Calculated properties

1. Mn2AlCr3S8 (space group R-3m): DFT (HSE06) E_g (HSE06 starting point for G₀W₀) 2.32 eV
2. scheelite LiYF4: HSE06 hybrid DFT theoretical E_g 10.33 eV [experiment: optical gap = 10.7 eV (single crystal, reflection spectra)]
3. Cr3Te4 (space group C2/m): r2SCAN meta-GGA theoretical E_g 0.00 eV
4. Ni, no spin: r2SCAN meta-GGA D_calc 9.33 g/cc, density of states at the Fermi level 3.423 per eV per atom [experiment: Ni (fcc, Fm-3m): density = 8.9 g/cm³ (298 K)]
5. La3AlO6 (space group #36): r2SCAN, at 300 K with vibrations equilibrium volume at 300 K (r2SCAN + phonons) 15.73 Å3/atom
6. BaDy2NiO5 (space group #71): derived from the RPA on the spins' coupling (on r2SCAN+U's orbitals) E_FM − E_AFM for the lowest antiparallel configuration (RPA) 57 meV per magnetic atom
7. ZrCd7 (space group #225): r2SCAN meta-GGA magnetic moment 0.00 μ_B/atom
8. BaZnOSe (space group #186): r2SCAN+rVV10 V/N 22.6 Å3/atom
9. MnAl2Si (space group #194): r2SCAN meta-GGA theoretical E_g 0.00 eV
10. Al2Sb2Te5 (space group #164): vdW-DF-cx D_calc 6.09 g/cc, signed distance to the hull of all other phases (positive above) 86 meV per atom, density of states at the Fermi level 0.43 per eV per atom
11. gamma′-Ni3Ga: r2SCAN+DMFT at 600 K with a fixed double counting percentage of magnetic-ion-derived states at the poorer edge of the DMFT gap E_g, reported as 0 if E_g is zero or set by a wide band 0.00 %
12. Fe3Co4 (space group #139): r2SCAN meta-GGA magnetic moment 2.28 μ_B/atom
13. PbTi2O6 (space group #12): r2SCAN+U shear modulus G 66 GPa, elastic modulus (E) 173 GPa
14. NbSi (111) (space group #63): r2SCAN meta-GGA WF 4.45 eV
15. Fe5Ga2Si (101) (space group #139): r2SCAN meta-GGA surface energy σ 1.79 J/m^2
16. RaAlSi5O2N7 (space group P1): r2SCAN meta-GGA V/N 12.3 Å3/atom
17. CaAl2Se2S2 (space group Cccm), gap: HSE06, wavelength: 589, thickness: 500: r2SCAN with independent particles and HSE06's gap, at 589 nm real part of the refractive index at 589 nm (provided the direct gap exceeds the photon energy) 2.31, double refraction at 589 nm (if that is longer than the direct-gap wavelength) 0.134
18. La4CS3 (space group P2/c): r2SCAN+rVV10, harmonic min ω_opt(Γ) (r2SCAN, < 0 if imaginary) 79 1/cm, ω_max(Γ) (r2SCAN, no LO-TO splitting) 331 1/cm, DFT (r2SCAN) frequency of the lowest-lying period-doubling lattice mode (imaginary taken as negative) 45 1/cm, r2SCAN most negative phonon frequency (0 if no imaginary modes) 0 1/cm, maximum phonon frequency (r2SCAN) 331 1/cm, mean phonon wavenumber at the r²SCAN level 178 1/cm
19. Sc2FeIr5B2 (space group P4/mbm): r2SCAN meta-GGA magnetic moment 0.46 μ_B/atom
20. Sc6IrO12 (space group #148): HSE06 hybrid DFT theoretical E_g 2.03 eV
21. Ta3NbV4O20 (space group Pm): r2SCAN meta-GGA magnetic moment 0.00 μ_B/atom
22. Cs2HfO3 (space group Cmcm): r2SCAN meta-GGA theoretical E_g 4.56 eV
23. anti-Ruddlesden-Popper Ca4Sb2O (space group I4/mmm): diffusion Monte Carlo on cohesion (with LDA's fixed nodes, against r2SCAN+rVV10) diffusion Monte Carlo correction to the cohesive energy -0.35 eV atom⁻¹
24. Hf2NbTe2 (space group I4/mmm): vdW-DF3-opt2 magnetic moment 0.00 μ_B/atom
25. Ba3Sc2S6 (space group #139): r2SCAN meta-GGA magnetic moment 0.00 μ_B/atom
26. Th4Ge3Se (space group #139): r2SCAN meta-GGA magnetic moment 0.00 μ_B/atom
27. SrHI (space group #129): HSE06 hybrid DFT theoretical E_g 4.09 eV
28. ordered CuIn0.5Ga0.5Te2 (space group #82): HSE06, with r2SCAN's spin-orbit correction theoretical energy gap of the cell's light-absorbing material 1.03 eV [experiment: CuIn0.5Ga0.5Te2 (alloy, I-42d): band gap = 1.27 eV (film, optical absorption)]
29. MnIrO4 (space group #109): r2SCAN meta-GGA shear modulus G 112 GPa, elastic modulus (E) 295 GPa
30. LiIn3As2S2 (space group P-4m2), (001) surface: r2SCAN+rVV10 surface energy σ 0.54 J/m^2
31. orthorhombic MgSiN2 (space group #33): HSE06 hybrid DFT theoretical minimum direct band gap 5.98 eV [experiment: MgSiN2 (Pna21): smallest direct gap = 6.35 eV (film, optical transmittance)]
32. breithauptite (NiSb), element: Sb: r2SCAN, calibrated ¹²¹Sb isomer shift 0.54 mm/s